DFT results

| Compound | Space group | Case | Method | Remark | Result | experiment |
|---|---|---|---|---|---|---|
| trigonal Pd2AuSbSn | P3m1 | - | DFT-PBE | doubtful: it includes the strain energy of another functional's geometry | heat of formation -0.3 eV/atom | - |
| B2 CoAl | Pm-3m | - | MACE-MPA-0 (machine-learned potential) | - | V/N 12 Å^3/atom | - |
| trigonal GaAl2P2Sb | P3m1 | +1% axial strain in the [0001] direction | DFT-PBEsol | without LO-TO splitting | highest Γ-point phonon frequency 406 cm^-1 | - |
| Zr2CN | P-3m1 | - | DFT-r2SCAN | - | electron-phonon resistivity at 300 K 31 uOhm cm | - |
| cubic La4PTe3 | Pm-3m | - | optB88-vdW | - | V/N 33 Å^3/atom | - |
| tetragonal CsO2 | - | - | DFT-r2SCAN | - | mean density of states in a window of roughly ±0.2 eV centred on E_F 2.188 states/eV per atom; mean Fermi speed 0.894 10⁵ m/s | - |
| hcp Sn | P63/mmc | - | DFT-r2SCAN | - | ρ_0λ along c 6.803 10⁻¹⁶ Ω m²; energy relative to the β-Sn phase 118.8 meV/atom | - |
| zincblende AlN | - | - | PET-OMAD-S (machine-learned potential) | - | Vickers hardness (empirical model) 17.32 GPa; polycrystalline longitudinal elastic wave velocity v_l 10.35 km s⁻¹; speed of sound (shear waves, polycrystal) 5.948 km s⁻¹; elastic-constant Debye temperature T_D 898.3 K | AlN (P63mc): longitudinal speed of sound 10.79 km/s (ceramic, average over several tests, plate impact tests), transverse speed of sound 6360 m/s, Debye temperature 967 K (from elastic constants, from the measured elastic constants of Gerlich); AlN (phase not stated): Knoop hardness 12 GPa (1 kg load) |
| B3 AlP | - | - | HSE06@PBE | - | computed energy band gap 2.3 eV | band gap 2.45 eV (300 K, indirect) |
| B2 PdCu | Pm-3m | +2.4% biaxial strain in the (001) plane, other dimensions held | DFT-PBEsol | - | electron-phonon resistivity at 300 K 5 uOhm cm | unstrained PdCu (Pm-3m): resistivity 5.48 μΩ cm (polycrystal, 295 K, resistometry) |
| tetragonal ZrTaC2 | P4/mmm | - | DFT-r2SCAN | - | e-ph resistivity at 300 K (I ∥ ab) 22.55 uOhm cm; e-ph resistivity at 300 K (I ∥ c) 17.08 uOhm cm; electron-phonon coupling constant λ 0.700; mean free path of electrons at 300 K 5.423 nm | - |
| rocksalt ZrN | - | pressurized to 4 GPa | DFT-PBEsol | - | mean density of states in a window of roughly ±0.2 eV centred on E_F 0.320 states/eV per atom; mean Fermi speed 10.51 10⁵ m/s; ħω_p (directional average) 9.020 eV; ⟨ρλ⟩ (orientational average) 6.515 10⁻¹⁶ Ω m² | ZrN (Fm-3m): plasma energy 8.08 eV (film, Drude-Lorentz fit to a published dielectric function) |
| galena (PbS) | - | - | DFT-PBEsol | - | crystallographic density D_x 7.746 g/cm³; mean NN distance 2.949 Å; a-axis lattice constant 5.898 Å; mean distance d_avg of the 6 nearest atoms from the S site 2.949 Å | density 7.5 g/cm³ (300 K), a = 5.92 Å (galena) |
| cubic Cd3PbF8 | Pm-3m | - | DFT-PBEsol | - | crystallographic density D_x 6.887 g/cm³; mean NN distance 2.371 Å; a-axis lattice constant 5.517 Å; mean interatomic distance between lead and its 8 nearest neighbouring atoms 2.473 Å; mean interatomic distance between cadmium and its 8 nearest neighbouring atoms 2.362 Å | - |
| rhombohedral ScAlN2 | R3m | -0.8% axial strain in the [1-100] direction | LAK | - | computed energy band gap 3.7 eV | - |
| rhombohedral CSi3 | R3m | - | DFT-PBEsol | - | mean density of states in a window of roughly ±0.2 eV centred on E_F 0.204 states/eV per atom; mean Fermi speed 7.238 10⁵ m/s | - |